ferroelectric lithium metaniobate in R3c; DFT (LDA); volume per atom: 10.2 A^3/atom [experiment: volume = 10.63 Å³/atom (293 K, diffraction)]
Si4Ge3Sn in P3m1, neutral Ge-on-Si antisite (next to 1 Ge and 3 Sn), 32-atom cell; LAK; density of states within about 0.4 eV of the Fermi energy: 0.045 states/eV per atom
BiCdPSn in R3m, Ga_Sn center, site fraction 1/7; DFT-PBE; density of states within about 0.4 eV of the Fermi energy: 0.155 states/eV per atom
Pb3S2Se in Imm2; DFT-PBE; E_form: -0.55 eV atom⁻¹
SiO2 in C2, Al substituting for Si (site 2 of 3), 1 in 8; DFT-PBEsol (remark: doubtful: it includes the strain energy of another functional's geometry); substitution energy: 2.68 eV
IrPt4 in I4/m; DFT-PBEsol; density of states within about 0.4 eV of the Fermi energy: 1.463 states/eV per atom
AsCd2PSe6 in R3; HSE06@PBE; computed energy gap: 1.88 eV
Ge7Si in Amm2, neutral H interstitial, 32-atom cell; DFT-PBEsol; maximum atomic displacement in the host lattice: 0.450 Å
MgS2(11-20) slab in R-3m, 4.0 Å thick layer; DFT (r2SCAN); EA: 3.82 eV
silver monoiodide (AgI) in Fm-3m; PET-MAD-S 1.6 (machine-learned potential); volume per atom: 29.2 A^3/atom [experiment: AgI (P6mm): volume = 34.45 Å³/atom (diffraction)]
Mg3P2 in P-3m1, (11-20) surface, 10.3 Å film; LAK; computed energy gap: 1.53 eV [experiment: bulk Mg3P2 (Ia-3): band gap = 1.6 eV (approximate value)]
CGeSiSn in R3m; DFT-PBEsol; density of states within about 0.4 eV of the Fermi energy: 0.077 states/eV per atom